At the HSE06@PBE level, Mg3Zn3S5Se (space group P3m1) (constrained to the Cd3Zn3S5Se lattice) shows a calculated smallest direct gap of 2.662 eV. According to PBE0, GaAlN2 (space group P3m1) has a calculated smallest direct gap of 4.664 eV. According to PBE+D3, InTe (space group R3m) (remark: doubtful: the gap is so narrow that the bands may be crossed or inverted) has a calculated smallest direct gap of 0.127 eV. As measured, InTe (tetragonal TlSe-type, I4/mcm) has a band gap of 0.4 eV (77 K, scanning tunnelling spectroscopy). At the HSE06@PBE level, ZnS (zinc sulfide) (space group P63/mmc) shows a calculated smallest direct gap of 2.625 eV. In experiments on ZnS (zincblende, F-43m), the band gap is 3.8 eV (direct).